DFT results

[DFT-r2SCAN] AlB2-type zirconium diboride (P6/mmm, #191): volume = 10.3 Å³ per atom; vs experimental value: volume 10.18 Å³/atom (diffraction)
[PW91] cubic VSe (vanadium monoselenide) (Fm-3m, #225), initial space group R-3m (remark: not the ground state; doubtful: it includes the strain energy of another functional's geometry): formation energy = -0.29 eV per atom